Calculated properties

1. IrGe in Pnma: DFT-r2SCAN enthalpy of formation -0.3 eV per atom [expt.: formation enthalpy = -66.21 kJ/mol (direct synthesis calorimetry)]
2. TiRh2 in C2/m, No. 12: vdW-DF2 (remark: doubtful: it includes the strain energy of another functional's geometry) enthalpy of formation -0.6 eV per atom
3. ordered Al0.5Ga0.5N in P3m1, No. 156, (2+2) SL: DFT-r2SCAN polycrystalline shear wave velocity 5.080 km/s, θD from elastic constants 757.1 K
4. Ba2TaNbO6 in P4/mmm, 1 + 1 superlattice: MACE-MPA-0 (machine-learned potential) enthalpy of formation -3.0 eV per atom
5. Mg2Hg4S4TeSe in Cm, No. 8: DFT-HSE06 enthalpy of formation -0.6 eV per atom
6. Co2AsTe2, ultrathin sheet, 2L, θ = 180°, Te atop Te: HISS+SOC DOS near EF (about ±0.2 eV) 0.149 states/eV per atom
7. Co4Ag2AlSn in P4/mmm, No. 123, (1+1) SL: DFT-HSE06 magnetic moment 0.8 μB per atom
8. HfZr2Rh3 in Immm, No. 71: OFR2 computed bandgap 0.0 eV
9. AuPO2 in Pm, No. 6: DFT (LDA) (remark: doubtful: it relaxed to a cell whose proportions differ from the given one's by over 8%) enthalpy of formation -1.3 eV per atom
10. Co4CuAg in P4/mmm, 1 + 1 superlattice: SevenNet-0 (machine-learned potential) (remark: doubtful: it relaxed to a cell whose proportions differ from the given one's by over 8%) enthalpy of formation 0.1 eV per atom
11. YScTa2Ir4Sb4 in Pm, 1 + 1 superlattice: r2SCAN+rVV10 (remark: doubtful: it includes the strain energy of another functional's geometry) enthalpy of formation -0.9 eV per atom
12. L12 TiRh3: PET-OMat-S (machine-learned potential) enthalpy of formation -0.6 eV per atom